Computed values

At the DD-r2SCANH level, rutile-type SiO$_{2}$ shows a theoretical band gap of 10.1 eV. In experiments on SiO2 (P42/mnm), the optical gap is 8.75 eV (single crystal, 290 K, optical absorption threshold). At the r2SCAN+rVV10 level, hexagonal SrCl$_{2}$ [P6$_{3}$mc] shows a theoretical band gap of 5.5 eV. In experiments on SrCl2 (Fm-3m), the band gap is 7.5 eV (Cl K and L2). At the GGA-PBE level, orthorhombic ZnCoMn$_{2}$F$_{8}$ [Immm] shows a volume of 13 Å³/atom. According to r2SCAN+rVV10, monoclinic SbO$_{2}$F [C2/m] has a density of 5.67 g/cm³ and a cohesive energy of 4.06 eV/atom. According to r2SCAN+U, monoclinic Y$_{2}$MnMoO$_{6}$ [P2$_{1}$/c] has a volume of 12 Å³/atom. According to r2SCAN+U, NaCoVSiO6 [C2] (remark: the magnetic order is undecided) has a largest atomic moment of 2.60 μB, a magnetisation of 0.30 T and a lead of parallel spins over the best other order of 0.0 meV per magnetic atom. According to derived from r2SCAN and from diffusion Monte Carlo on cohesion (with LDA's fixed nodes), alpha-LiAlO$_{2}$ has a cohesive energy per volume by diffusion Monte Carlo of 0.710 eV/Å³. According to r²SCAN, cubic Ag$_{2}$ReCl$_{6}$ [Fm-3m] has a density of 4.84 g/cm³, an energy above competing phases of 166 meV/atom and a cohesive energy of 2.96 eV/atom. At the r²SCAN level, RhBe [P213] shows a density of 8.44 g/cm³, an energy above competing phases of 218 meV/atom, a cohesive energy of 5.03 eV/atom and a states at Fermi level of 0.54 per eV per atom. Experiment gives RhBe (Pm-3m) a density of 9.036 g/cm³ (X-ray density). According to r2SCAN+rVV10, RbI3 [Pnma] has a volume of 43 Å³/atom. According to rev-vdW-DF2, orthorhombic Rb$_{2}$NaGaAs$_{2}$ [Pmma] has a net magnetic moment of 0.0 μB/atom. At the r2SCAN+U+V (U and V by linear response) level, monoclinic MnTcF$_{6}$ [P2/c] (element: Mn) shows a band gap by r2SCAN+U+V of 2.55 eV. According to RPBE, BaBeSi [P63/mmc] (compare: mixture) has a volume in RPBE of 24.91 Å³ per atom and a formation energy in RPBE of -0.149 eV per atom. At the r²SCAN level, monoclinic Os$_{3}$As$_{4}$Te$_{2}$ [P2$_{1}$/c] shows a bulk modulus of 156 GPa. At the GGA-PBE level, BaHBr [P4/nmm] shows a net magnetic moment of 0.0 μB/atom. According to GGA-PBE, half-Heusler LiInSn has a volume of 26 Å³/atom. Experimentally, it has a volume of 24.80 Å³/atom (diffraction).